* rock salt EuSe in Fm-3m: HSE06+D3 magnetic moment per atom 3.50 μ_B/atom; vs measured: saturation moment per atom = 3.35 μB (NaCl type, 0 K, ferromagnetic state in applied field)
* Na1 O10 Te4 Y1 in P4_2/nbc, based on the r2SCAN crystal structure: G0W0@HSE06 calculated E_g 5.69 eV
* Zr2InC MAX phase in P63/mmc: HSE06+D3 cell volume per atom 17.5 Å3/atom
* thenardite-type Cd2SiO4: optB88-vdW cell volume per atom 12.8 Å3/atom
* chalcopyrite CdSnAs2: revPBE bulk modulus 43 GPa
* Rh1 Si1 in P2_1/c: LDA cell volume per atom 12.8 Å3/atom; vs measured: volume = 13.04 Å³/atom (diffraction)
* LiIO3 in P63: r2SCAN+rVV10, corrected for spin-orbit coupling formation energy -1.04 eV/atom; vs measured: formation enthalpy = -120.31 kcal/mol (298 K)
* alpha-SnO in P4/nmm: r2SCAN+D4 cell volume per atom 17.4 Å3/atom; vs measured: volume = 18.13 Å³/atom (296 K, diffraction)
* LiSrAlF6 in P-31c: LDA formation energy -3.83 eV/atom
* α-CsCl in Pm-3m, r2SCAN+rVV10 optimized structure: r2SCAN+rVV10 with independent particles and HSE06's gap, at 589 nm refractive index 1.71, linear birefringence 0.000; vs measured: refractive index = 1.64 (at 589.3 nm)
* Ge1 In2 Na2 Se6 in Cc: vdW-DF-cx lattice parameter a 12.704 Å, lattice parameter b 8.177 Å, c-axis lattice parameter 12.801 Å, β 108.78 degrees
* InNbO4 in P2/c: r2SCAN+rVV10 C33 297 GPa, C44 69.6 GPa, C66 64.1 GPa
* fangite (Tl3AsS4): vdW-DF3-opt2 lattice parameter a 8.888 Å, lattice parameter b 10.805 Å, c-axis lattice parameter 9.118 Å; vs measured: a = 8.894, b = 10.855, c = 9.079 Å (diffraction, on the paper's own axes)
* Cs1 O6 Sc1 Se2 in Pnma: r2SCAN+D3 lattice parameter a 17.429 Å, lattice parameter b 5.621 Å, c-axis lattice parameter 6.911 Å; vs measured: a = 17.48, b = 5.604, c = 6.992 Å (298 K, diffraction, on the paper's own axes)
* AlB2-type MnB2 in P6/mmm: BEEF-vdW local spin moment on Mn 2.38 μ_B; vs measured: ordered moment = 2.6 μB (for Mn, 77 K)
* K2 Te1 in Fm-3m: vdW-DF2 lattice parameter a 8.278 Å; vs measured: a = 8.152 Å (antifluorite)
* CdI2-type GeI2: rev-vdW-DF2 formation energy -0.35 eV/atom; vs measured: formation enthalpy = -77.83 kJ/mol (powder, 298 K, solution calorimetry)
* CaTiSiO5 in C2/c: PBE+D3 lattice parameter a 6.573 Å, lattice parameter b 8.717 Å, c-axis lattice parameter 7.046 Å, β 113.72 degrees
* rhombohedral perovskite CsGeCl3, r2SCAN+rVV10 optimized structure: QSGW calculated lowest direct bandgap 4.04 eV
* B6 La1 in Pm-3m: r2SCANh bulk modulus 183 GPa; vs measured: bulk modulus = 164 GPa (CaB6 type)
* AgGaTe2 in I-42d: PBE0 cell volume per atom 30.8 Å3/atom; vs measured: volume = 29.51 Å³/atom (diffraction)
* cubic Cs2AgSbCl6: r2SCAN cell volume per atom 30.8 Å3/atom; vs measured: volume = 30.32 Å³/atom (213 K, diffraction)
* half-Heusler TiCoSb in F-43m: PBE+U local spin moment on Ti 0.00 μ_B, local spin moment on Co 0.00 μ_B
* NiAs-type PtPb: PET-OMat (a learned potential that was trained on PBE), at its own relaxed structure and not DFT's cell volume per atom 23.2 Å3/atom; vs measured: volume = 21.49 Å³/atom (diffraction)
* Ir2 S3 in Pbcn: RPBE calculated lowest direct bandgap 0.77 eV
* B2 Ba1 Cu1 O5 in C2: revPBE local spin moment on Cu 0.60 μ_B
* benitoite (BaTiSi3O9): revPBE calculated E_g 3.07 eV
* Nb2 S11 Tl4 in P-1, r2SCAN+rVV10 optimized structure: HSE06 calculated E_g 1.83 eV
* Fe1 Ge3 K2 Se8 in P2_1: HSEsol lattice parameter a 7.422 Å, lattice parameter b 12.458 Å, c-axis lattice parameter 17.571 Å, β 97.23 degrees
* Be2C in Fm-3m: optB88-vdW C33 580 GPa, C44 204 GPa, C66 204 GPa
* B3 Cd4 Gd1 O10 in Cm, based on the r2SCAN crystal structure: r2SCANh calculated lowest direct bandgap 3.57 eV
* CdI2-type MnI2: vdW-DF3-opt2 calculated E_g 1.41 eV; vs measured: MnI2 (P-3m1): band gap = 4.4 eV (film, 1 layer, scanning tunnelling microscopy and spectroscopy)